r2SCAN gives CuZnO2 (P-4m2) a calculated bandgap of 0.00 eV.

HSE06@PBE predicts that SnCdO3 (C2/m) (+2% biaxial strain in (010), no Poisson relaxation) has a calculated minimum vertical band gap of 1.875 eV. As measured, unstrained SnCdO3 (Pnma) has a band gap of 3.0 eV (powder).

r²SCAN+D4 predicts that Mg2SiO4 (Fd-3m) (+3.6% shear strain between [001] and [110]) has a softest optical mode frequency at q = 0 (negative if unstable) of 207.9 cm-1.

PBE gives CuAlO2 (P4mm) (remark: doubtful) a D(E) averaged from about 0.2 eV below to about 0.2 eV above E_F of 0.284 states/eV per atom.

SCAN gives NiPtGeSi (Pmn21) (+2.4% biaxial strain in (100), no Poisson relaxation) a calculated bandgap of 0.00 eV.

PBE predicts that Sr3Zr3In2N2 (P-4m2) (-2.4% biaxial strain in the (001) plane) has a D(E) averaged from about 0.2 eV below to about 0.2 eV above E_F of 0.520 states/eV per atom.

SevenNet-l3i5 (machine-learned potential) gives PtCo4Al7 (Pmmm) a cell volume per atom of 15.1 Å^3/atom.

PBE gives Al2YInN4 (P-42m) a cell volume per atom of 13.6 Å^3/atom.

PBEsol predicts that InGaP2 (P3m1) (+2.4% biaxial strain in the (0001) plane, other dimensions held) (remark: without LO-TO splitting) has an ω_max(Γ) of 336 cm-1. Experiment gives unstrained InGaP2 (alloy, F-43m) a highest zone-centre phonon of 372 cm⁻¹ (infrared transmission).

PBEsol gives CoPt2Ni3Si6 (P4mm) (-0.5% biaxial strain in the (001) plane) a D(E) averaged from about 0.4 eV below to about 0.4 eV above E_F of 0.294 states/eV per atom, an E(ε) − E(0) of 0.630 meV per atom and an average in-plane normal stress (+ tensile, − compressive) of -1.609 GPa.

PBEsol predicts that VSiC2 (P3m1) (spins ferromagnetic) (remark: doubtful: it includes the strain energy of another functional's geometry) has a ΔE_f of 0.10 eV atom⁻¹.

PBE gives AlGaIn2N4 (Cm) a lattice constant a of 12.37 Å, a cell length b of 3.360 Å, a unit cell dimension c of 5.869 Å, a ρ_calc of 5.885 g/cm³, a mean distance to the closest neighbouring atom of 1.993 Å and a lattice parameter β (conventional cell) of 117.9 °.

r2SCAN gives Al3NP2 (P3m1) a cell volume per atom of 16.8 Å^3/atom.

LDA predicts that ordered Si0.5Ge0.3Sn0.2 (R3m) has a cell volume per atom of 22.5 Å^3/atom.

PBEsol gives Fe2VTi (P4/mmm) (+2% biaxial strain in (001), no Poisson relaxation) (remark: doubtful) an E(ε) − E(0) of 13.78 meV per atom.

r²SCAN+rVV10 gives wurtzite-derived ZnSiN2 a m_e* of 0.34 m_e.